We ran r²SCAN on VMnP [P-62m] and found that its shear modulus is 113 GPa, its Young's modulus is 276 GPa, its Poisson ratio is 0.22, its density is 6.29 g/cm³, its hydrostatic bulk modulus is 162 GPa and its universal anisotropy index is 0.13.

When CuVNb [P2$_1$/m, No. 11] is calculated with r²SCAN, the shear modulus is 58.9 GPa, the Young's modulus is 158 GPa, the Poisson ratio is 0.34, the density is 7.98 g/cm³, the hydrostatic bulk modulus is 163 GPa and the universal anisotropy index is 0.29.

When La2Cu2O5 [P42/m] is calculated with r²SCAN, the shear modulus is 53.3 GPa, the Young's modulus is 142 GPa, the Poisson ratio is 0.33, the density is 6.59 g/cm³, the hydrostatic bulk modulus is 139 GPa and the universal anisotropy index is 1.4.

We ran r²SCAN on AlPt$_5$Sc$_4$ [P4/mmm, No. 123] and found that its shear modulus is 50.2 GPa, its Young's modulus is 136 GPa, its Poisson ratio is 0.36, its density is 11.5 g/cm³, its hydrostatic bulk modulus is 158 GPa and its universal anisotropy index is 0.36.

We ran r²SCAN on Ir$_4$Co$_5$ [I4/mmm, No. 139] and found that its shear modulus is 125 GPa, its Young's modulus is 323 GPa, its Poisson ratio is 0.30, its density is 15.7 g/cm³, its hydrostatic bulk modulus is 267 GPa and its universal anisotropy index is 0.99.

When LuLiRb$_2$Br$_6$ [Fm$\bar{3}$m, No. 225] is calculated with r2SCAN+rVV10, the shear modulus is 13.0 GPa, the Young's modulus is 32.9 GPa, the Poisson ratio is 0.26, the density is 4.43 g/cm³, the hydrostatic bulk modulus is 23.2 GPa and the universal anisotropy index is 0.00.

We ran r²SCAN on Rh$_4$Cr$_3$V [I4/mmm, No. 139] and found that its shear modulus is 96.5 GPa, its Young's modulus is 248 GPa, its Poisson ratio is 0.28, its density is 9.44 g/cm³, its hydrostatic bulk modulus is 191 GPa and its universal anisotropy index is 1.0.

When cubic Co$_3$O$_4$ is calculated with r2SCAN+U, the shear modulus is 88.8 GPa, the Young's modulus is 235 GPa, the Poisson ratio is 0.32, the density is 6.05 g/cm³, the hydrostatic bulk modulus is 220 GPa and the universal anisotropy index is 0.46. In experiments on it, the shear modulus is 83.7 GPa (polycrystal, 295 K, resonant ultrasound spectroscopy), the Young's modulus is 219 GPa (polycrystal, 295 K, resonant ultrasound spectroscopy), the Poisson's ratio is 0.308 (polycrystal, 295 K, resonant ultrasound spectroscopy), the density is 6.17 g/cm³ (spinel, X-ray density) and the bulk modulus is 190 GPa.

When CrAlZnO$_4$ [Imma, No. 74] is calculated with r2SCAN+U, the shear modulus is 96.1 GPa, the Young's modulus is 249 GPa, the Poisson ratio is 0.30, the density is 5.01 g/cm³, the hydrostatic bulk modulus is 205 GPa and the universal anisotropy index is 0.46.

When GaGeSe$_3$ [P$\bar{3}$1m, No. 162] is calculated with r2SCAN+rVV10, the shear modulus is 17.4 GPa, the Young's modulus is 44.9 GPa, the Poisson ratio is 0.29, the density is 5.30 g/cm³, the hydrostatic bulk modulus is 27.0 GPa and the universal anisotropy index is 7.2.

When Ti5NiZn4 [P4/mmm] is calculated with r²SCAN, the shear modulus is 57.6 GPa, the Young's modulus is 149 GPa, the Poisson ratio is 0.29, the density is 6.21 g/cm³, the hydrostatic bulk modulus is 120 GPa and the universal anisotropy index is 1.9.

When Y3AgGa12 [P4/mmm] is calculated with r²SCAN, the shear modulus is 31.2 GPa, the Young's modulus is 81.6 GPa, the Poisson ratio is 0.31, the density is 6.68 g/cm³, the hydrostatic bulk modulus is 70.5 GPa and the universal anisotropy index is 0.19.